DFT results

GFN1-xTB (tight binding) run on TaSi5C6 [P31m] finished: atomic volume = 12 A^3/atom
PBE run on ZrSi5N8 [Pm], (100)-plane biaxial strain: -2.4% finished: atomic volume = 11 A^3/atom
MACE-MPA-0 (machine-learned potential) run on alpha-silicon nitride, (0001)-plane biaxial strain: +1% finished: atomic volume = 11 A^3/atom [experiment: unstrained Si3N4 (P31c): volume = 10.49 Å³/atom (diffraction)]
r2SCAN run on orthorhombic platinum silicide finished: atomic volume = 15 A^3/atom [experiment: volume = 14.95 Å³/atom (diffraction)]
PBE run on SnRuAs2 [R3m] finished: atomic volume = 25 A^3/atom
PET-OMat-S (machine-learned potential) run on niobium dioxide (NbO2) [I41/amd] finished: atomic volume = 12 A^3/atom [experiment: NbO2 (I41/a): volume = 11.59 Å³/atom (diffraction)]
PET-OMat-S (machine-learned potential) run on PtCoSi4 [R-3m] finished: atomic volume = 14 A^3/atom
optB88-vdW run on Sr2TiBiO6 [P4/mmm] finished: atomic volume = 14 A^3/atom